DFT results

Calculations on Al3VO6 [R32] with PBE yield a theoretical band gap of 0.00 eV.

With PBE, we obtain for monoclinic Co$_2$Hf$_5$O$_{12}$ [C2/m] a largest atomic moment of 2.21 μB, a magnetisation of 0.00 T and a lead of parallel spins over the best other order of -69 meV per magnetic atom.

When LiH (Fm-3m) is measured, the electronic permittivity is 3.6 (low temperature). Calculations on B1 LiH with r2SCAN yield an electronic permittivity by r2SCAN of 3.89.

With PBE, we obtain for trigonal NpOsPd [P3m1] a density of 16.13 g/cm³, an energy above competing phases of 111 meV/atom, a cohesive energy of 5.87 eV/atom and a states at Fermi level of 2.20 per eV per atom.

Calculations on orthorhombic Rb$_2$Ag$_2$GeSe$_4$ [Ibam] with r2SCAN+rVV10 yield a net magnetic moment of 0.00 μB/atom.

Calculations on orthorhombic BaFe$_2$O$_4$ [Ima2] (double counting: following, kelvin: 600) with PBEsol+DMFT at 600 K yield a magnetic ions' share of the states at the poorer edge of the gap by DMFT, taken as 0 if there is no gap or a wide band sets it of 41 %.

With r2SCAN+rVV10, we obtain for tetragonal Re$_3$SiAs$_6$ [I4/mmm] a shear modulus of 124 GPa and a Young's modulus of 305 GPa.

With r2SCAN, we obtain for Ag2MnF6 [P-3m1] a formation energy of -2.06 eV/atom.

With r2SCAN, we obtain for ThFeNi2Pt2 [Pmma] a theoretical band gap of 0.00 eV.

With PBE, we obtain for tetragonal ReGa$_2$Ge [P4$_2$nm] (nonmagnetic calculation) a density of 8.84 g/cm³, a cohesive energy of 4.29 eV/atom and a states at Fermi level of 0.01 per eV per atom.

With r2SCAN, we obtain for tetragonal Ba$_4$InNbO$_8$ [I4$_1$/amd] a formation energy of -2.90 eV/atom.

Experiment gives BiTe (P-3m1) a volume of 33.94 Å³/atom (diffraction). With PBE, we obtain for BiTe [P-3m1] a volume of 36.3 Å³/atom.

With vdW-DF3-opt2, we obtain for monoclinic Na$_3$ScZrSe$_5$ [Cm] a net magnetic moment of 0.00 μB/atom.

With r2SCAN, we obtain for tetragonal Eu$_2$SeF$_2$ [I4/mmm] a volume of 20.0 Å³/atom.

Calculations on orthorhombic Li$_3$IrO$_4$ [Cmmm] with r2SCAN yield a formation energy of -1.65 eV/atom.

With HSE06, we obtain for tetragonal Cu$_2$FeTiS$_4$ [P$\bar{4}$m2] a net magnetic moment of 0.00 μB/atom.